Calculated properties

Sn5ZnO6 [Pmm2], -1% uniaxial strain along [010]
functional: r2SCAN+D3(BJ)
a: 3.827 Å
b-axis length: 11.31 Å
c-axis length: 4.745 Å
volumetric mass density: 6.102 g/cm³
average distance from each atom to its closest neighbor: 2.132 Å
smallest first-neighbour distance of zinc: 1.987 Å

Ge6SiC3 [R3m, rhombohedral]
functional: rev-vdW-DF2
a: 3.120 Å
c-axis length: 57.24 Å
volumetric mass density: 5.162 g/cm³
average distance from each atom to its closest neighbor: 2.067 Å

BaSrTi2O6 [Fm-3m], +3% biaxial strain in the (111) plane
functional: DFT-PBE
a: 8.099 Å
volumetric mass density: 5.216 g/cm³
average distance from each atom to its closest neighbor: 2.184 Å
smallest first-neighbour distance of barium: 2.821 Å
d_max from Ba to its first coordination shell: 2.905 Å
ε⊥ (normal to the (111) plane): -1.523 %

ordered Si0.5Ge0.25Sn0.25 [Pmm2, orthorhombic], (001) in-plane biaxial strain of -0.8%
functional: DFT-PBE
a: 4.063 Å
b-axis length: 4.089 Å
c-axis length: 5.895 Å
volumetric mass density: 4.197 g/cm³
average distance from each atom to its closest neighbor: 2.465 Å
smallest first-neighbour distance of germanium: 2.452 Å

RuCo6Ni [Pm, monoclinic], -2.25% strain applied along the [001] axis
functional: DFT-PBEsol
a: 4.337 Å
b-axis length: 2.487 Å
c-axis length: 8.024 Å
volumetric mass density: 9.986 g/cm³
average distance from each atom to its closest neighbor: 2.408 Å
smallest first-neighbour distance of cobalt: 2.382 Å

CaTiMoO6 [P312, trigonal]
functional: DFT-PBEsol
a: 5.099 Å
c-axis length: 4.984 Å
volumetric mass density: 4.141 g/cm³
average distance from each atom to its closest neighbor: 1.968 Å

ilmenite NiTiO3 [R-3]
functional: DFT-PBE
a: 5.066 Å
c-axis length: 13.82 Å
volumetric mass density: 5.013 g/cm³
average distance from each atom to its closest neighbor: 1.918 Å
smallest first-neighbour distance of oxygen: 1.884 Å
d_max from O to its first coordination shell: 2.122 Å
observed: a = 5.03, c = 13.79 Å, density = 5.097 g/cm³

ordered W0.25Mo0.75O3 [Pm, monoclinic], (001) in-plane biaxial strain of -1%
functional: rev-vdW-DF2
a: 3.830 Å
b-axis length: 3.684 Å
c-axis length: 14.41 Å
volumetric mass density: 5.419 g/cm³
average distance from each atom to its closest neighbor: 1.776 Å
smallest first-neighbour distance of tungsten: 1.710 Å

Sr2CaMn4O8 [Cmmm, orthorhombic]
functional: PBE+U
a: 4.019 Å
b-axis length: 27.48 Å
c-axis length: 3.869 Å

Mo2FeGe2 [Pnnm, orthorhombic]
functional: DFT-PBE
a: 9.214 Å
b-axis length: 11.09 Å
c-axis length: 2.830 Å

ordered InSb0.25As0.5P0.25 [P-42m, tetragonal], (110) in-plane biaxial strain of -2%
functional: DFT-PBEsol
a: 6.144 Å
c-axis length: 6.008 Å
volumetric mass density: 5.580 g/cm³
average distance from each atom to its closest neighbor: 2.600 Å
smallest first-neighbour distance of arsenic: 2.622 Å
d_max from As to its first coordination shell: 2.641 Å

orthorhombic distrontium silicide, (010) in-plane biaxial strain of -1.5%
functional: DFT-PBE
a: 8.008 Å
b-axis length: 5.208 Å
c-axis length: 9.466 Å
volumetric mass density: 3.421 g/cm³
average distance from each atom to its closest neighbor: 3.172 Å
smallest first-neighbour distance of silicon: 3.149 Å
observed: Sr2Si (Pnma): a = 8.11, b = 5.15, c = 9.54 Å (diffraction, on the paper's own axes)

ordered W0.5Mo0.5Te2 [P-6m2, hexagonal]
functional: rev-vdW-DF2
a: 3.535 Å
c-axis length: 14.09 Å
volumetric mass density: 8.609 g/cm³
average distance from each atom to its closest neighbor: 2.734 Å

PbSn3O4, sheet
functional: DFT-PBE
a: 4.103 Å
b-axis length: 7.360 Å
average distance from each atom to its closest neighbor: 2.227 Å
distance between the outermost atomic planes: 2.412 Å

wurtzite GaAs [P63mc]
functional: DFT-PBE
a: 4.051 Å
c-axis length: 6.677 Å
volumetric mass density: 5.061 g/cm³
average distance from each atom to its closest neighbor: 2.485 Å
smallest first-neighbour distance of gallium: 2.485 Å
d_max from Ga to its first coordination shell: 2.498 Å
observed: a = 3.989, c = 6.564 Å (powder); GaAs (F-43m): density = 5.3161 g/cm³ (298 K, given as specific gravity)

TaNbCN [Pmm2, orthorhombic], +1% strain applied along the [010] axis
functional: DFT-r2SCAN
a: 2.862 Å
b-axis length: 3.037 Å
c-axis length: 5.167 Å
volumetric mass density: 11.09 g/cm³
average distance from each atom to its closest neighbor: 2.241 Å
smallest first-neighbour distance of niobium: 2.237 Å

CuNiSeTe [R3m], at 12 GPa
functional: DFT-PBEsol
a: 3.555 Å
c-axis length: 17.07 Å
volumetric mass density: 8.768 g/cm³
average distance from each atom to its closest neighbor: 2.441 Å

Sr4Mn2V2O9 [Fmmm]
functional: PBE+U
a: 7.662 Å
b-axis length: 8.132 Å
c-axis length: 16.09 Å

ordered In0.5Al0.5N [Cm, monoclinic], (100) in-plane biaxial strain of +2.4%
functional: DFT-r2SCAN
a: 12.04 Å
b-axis length: 3.385 Å
c-axis length: 5.922 Å
volumetric mass density: 5.329 g/cm³
average distance from each atom to its closest neighbor: 1.976 Å
smallest first-neighbour distance of indium: 2.123 Å

MnNi3F8 [P2/m, monoclinic], (001) in-plane biaxial strain of -1.6%
functional: DFT-PBEsol
a: 4.610 Å
b-axis length: 3.041 Å
c-axis length: 9.579 Å
volumetric mass density: 4.736 g/cm³
average distance from each atom to its closest neighbor: 1.996 Å
smallest first-neighbour distance of fluorine: 1.982 Å

CoPtAl2 [P4/mmm, tetragonal], (001) in-plane biaxial strain of +1%
functional: DFT-PBE
a: 3.032 Å
c-axis length: 5.829 Å
volumetric mass density: 9.543 g/cm³
average distance from each atom to its closest neighbor: 2.561 Å
smallest first-neighbour distance of cobalt: 2.528 Å
d_max from Co to its first coordination shell: 2.528 Å

ordered In0.4Ga0.4Al0.2N [C2221, orthorhombic], -1% strain applied along the [010] axis
functional: DFT-PBE
a: 4.718 Å
b-axis length: 23.50 Å
c-axis length: 4.718 Å
volumetric mass density: 5.918 g/cm³
average distance from each atom to its closest neighbor: 2.005 Å
smallest first-neighbour distance of nitrogen: 1.920 Å

titanium monosilicide [Cmmm, orthorhombic], +2% strain applied along the [010] axis
functional: DFT-PBE
a: 3.621 Å
b-axis length: 4.298 Å
c-axis length: 3.792 Å
volumetric mass density: 4.275 g/cm³
average distance from each atom to its closest neighbor: 2.621 Å
smallest first-neighbour distance of silicon: 2.621 Å
observed: unstrained TiSi (Pnma): density = 4.21 g/cm³ (X-ray)

W2MoO9 [Cmmm, orthorhombic], -2% strain applied along the [010] axis
functional: DFT-PBEsol
a: 7.442 Å
b-axis length: 12.54 Å
c-axis length: 3.806 Å
volumetric mass density: 5.681 g/cm³
average distance from each atom to its closest neighbor: 1.892 Å
smallest first-neighbour distance of oxygen: 1.878 Å

In2SeS [R3m], at 6 GPa
functional: PBE+D3(BJ)
a: 3.804 Å
c-axis length: 23.09 Å
volumetric mass density: 5.863 g/cm³
average distance from each atom to its closest neighbor: 2.538 Å

Ge2As2Te5 [P-3m1, trigonal]
functional: rev-vdW-DF2
a: 4.150 Å
c-axis length: 16.68 Å
volumetric mass density: 6.231 g/cm³
average distance from each atom to its closest neighbor: 2.915 Å
smallest first-neighbour distance of arsenic: 2.857 Å
d_max from As to its first coordination shell: 3.028 Å
observed: a = 4.084, c = 17.01 Å (trigonal), density = 6.3 g/cm³ (trigonal, X-ray density)

ordered Ga0.5Al0.5As0.875Sb0.125 [Pm, monoclinic], -3% strain applied along the [001] axis
functional: DFT-PBEsol
a: 7.069 Å
b-axis length: 4.071 Å
c-axis length: 13.02 Å
volumetric mass density: 4.641 g/cm³
average distance from each atom to its closest neighbor: 2.437 Å
smallest first-neighbour distance of arsenic: 2.413 Å

CsMoF3 [Pm-3m, cubic]
functional: DFT-PBEsol
a: 4.280 Å
volumetric mass density: 6.056 g/cm³
average distance from each atom to its closest neighbor: 2.317 Å

zinc silicon nitride [P3m1, trigonal], -1% strain applied along the [0001] axis
functional: DFT-PBEsol
a: 3.050 Å
c-axis length: 5.158 Å
volumetric mass density: 4.853 g/cm³
average distance from each atom to its closest neighbor: 1.778 Å
smallest first-neighbour distance of silicon: 1.652 Å
d_max from Si to its first coordination shell: 1.652 Å

Se5Te [C2, monoclinic], (010) in-plane biaxial strain of -3%
functional: PBE+D3(BJ)
a: 12.30 Å
b-axis length: 4.222 Å
c-axis length: 6.927 Å
volumetric mass density: 5.801 g/cm³
average distance from each atom to its closest neighbor: 2.484 Å
smallest first-neighbour distance of tellurium: 2.643 Å

NbW3S8, 2D form, uniaxially strained by +1.2% along a shortest lattice vector
functional: DFT-PBEsol
a: 3.233 Å
b-axis length: 11.04 Å
average distance from each atom to its closest neighbor: 2.400 Å
distance between the outermost atomic planes: 3.121 Å
smallest first-neighbour distance of niobium: 2.437 Å
d_max from Nb to its first coordination shell: 2.464 Å

Au2Ni3Sn2 [C2/m, monoclinic], -0.75% strain applied along the [001] axis
functional: DFT-PBE
a: 12.10 Å
b-axis length: 4.053 Å
c-axis length: 5.242 Å
volumetric mass density: 10.97 g/cm³
average distance from each atom to its closest neighbor: 2.594 Å
smallest first-neighbour distance of nickel: 2.580 Å